1. Al2 Ge1 Li2 Si1 (P$\bar{4}$m2): PBE0 calculated band gap E$_{g}$ 0.91 eV
2. Mg4 Se1 Te3 (Pm): PBEsol minimum optical phonon frequency ω$_{min}$ at the Γ point (imaginary modes negative) 37.63 cm-1
3. orthorhombic LaTaO$_{4}$, under uniaxial strain of +2% in the [010] direction: PBEsol strain energy 1.810 meV atom⁻¹, uniaxial normal stress (compression negative) 2.139 GPa
4. Cs1 Sc1 Te2 (R$\bar{3}$m): rSCAN (remark: doubtful: it includes the strain energy of another functional's geometry) ΔE$_{f}$ -1.45 eV per atom
5. BeSiBiSb (Cc): HISS+SOC harmonic mean of the directional hole effective masses 0.164 mₑ, ΔH$_{mix}$ relative to BeSiSb$_{2}$ (I$\bar{4}$2d) and BeSiBi$_{2}$ (I$\bar{4}$2d) 1.468 meV atom⁻¹
6. CuC$_{4}$N$_{2}$H$_{4}$Cl$_{2}$ (C2/m): HSE06+D3(BJ) total magnetic moment per atom 0.08 μ_B/atom
7. rutile SnO$_{2}$: PBEsol atomic volume 12.2 Å³ per atom; vs observed: volume = 11.92 Å³/atom (diffraction)
8. WPtCu (P4/nmm): HSE06 (remark: without LO-TO splitting) maximum zone-center phonon frequency (no LO-TO splitting) 228 cm-1